First-principles data

CaAs2O6 (P-31m) by HSE -> calculated lowest direct bandgap 6.01 eV
perovskite HgO₃Ti (R3̄c, No. 167) by HSE -> calculated lowest direct bandgap 2.79 eV
BiCa₂I (I4₁/amd, No. 141) by HSE -> calculated lowest direct bandgap 1.62 eV
BaCaSi (Pnma, No. 62) by HSE -> calculated lowest direct bandgap 0.66 eV
Cu₃ITe (P2₁3, No. 198) by HSE -> calculated lowest direct bandgap 1.52 eV
K2GeTeO6 (R3) by HSE -> calculated lowest direct bandgap 4.97 eV
Li2Er8H8S9 (R-3m) by GGA-PBEsol (remark: 4f levels left out) -> calculated lowest direct bandgap 1.45 eV
BrCaGeY (P3m1, No. 156) by r²SCAN -> calculated lowest direct bandgap 0.88 eV
Ba3PN (P21/c) by r2SCAN+rVV10 -> calculated lowest direct bandgap 1.61 eV
InS₂Sc (P6₃/mmc, No. 194) by r2SCAN+rVV10 -> calculated lowest direct bandgap 1.57 eV
AgSe3I (Pmna) by HSE -> calculated lowest direct bandgap 2.23 eV
ErLuCl6 (R-3) by HSE (remark: 4f levels left out) -> calculated lowest direct bandgap 6.29 eV
BeIn₂S₄ (P2₁/m, No. 11) by HSE -> calculated lowest direct bandgap 2.78 eV
GeSiS3 (P21/c) by HSE -> calculated lowest direct bandgap 2.90 eV
half-Heusler AuLuSn by HSE -> calculated lowest direct bandgap 1.47 eV
AuI₄KO₁₂ (P1̄, No. 2) by HSE -> calculated lowest direct bandgap 3.18 eV
AlCuS₂ (Pmc2₁, No. 26) by HSE06+D3 -> calculated lowest direct bandgap 3.12 eV, crystal density 3.58 g/cm³, ΔE vs. competing phases 13 meV/atom [observed: AlCuS2 (chalcopyrite, I-42d): band gap = 3.49 eV (direct), density = 3.47 g/cm³]
Zn4P6N12S (I-43m) by HSE -> calculated lowest direct bandgap 5.98 eV
RaSSe (Fmmm, No. 69) by HSE -> calculated lowest direct bandgap 2.51 eV
AlI₄In (C2/m, No. 12) by HSE06+D3 -> calculated lowest direct bandgap 2.09 eV, crystal density 5.08 g/cm³, ΔE vs. competing phases 105 meV/atom
F₃InSn (P2₁2₁2₁, No. 19) by HSE -> calculated lowest direct bandgap 2.74 eV
InAlWO6 (P312) by HSE -> calculated lowest direct bandgap 3.98 eV
BaCaYAlPo5 (Cmc21) by r²SCAN -> calculated lowest direct bandgap 1.23 eV
cubic perovskite Br₃CdCs (Pm3̄m, No. 221) by HSE -> calculated lowest direct bandgap 2.42 eV [observed: Br3CdCs (P63/mmc): optical gap = 4.1 eV (experimental value quoted from earlier work)]
BeNa₂O₂ (P2₁/c, No. 14) by HSE -> calculated lowest direct bandgap 4.54 eV
O₆ScY₃ (Ia3̄, No. 206) by HSE -> calculated lowest direct bandgap 5.37 eV
Ag2IBr (R-3m) by HSE -> calculated lowest direct bandgap 1.87 eV
OsZn2H6 (R-3) by HSE -> calculated lowest direct bandgap 4.50 eV
Br₃PbRb (Cmcm, No. 63) by HSE -> calculated lowest direct bandgap 3.65 eV
AgCuI₂ (I4̄2d, No. 122) by HSE -> calculated lowest direct bandgap 2.43 eV
LaB3O6 (P21/c) by HSE -> calculated lowest direct bandgap 6.93 eV
AlInS₃ (C2/m, No. 12) by HSE -> calculated lowest direct bandgap 2.27 eV, crystal density 3.64 g/cm³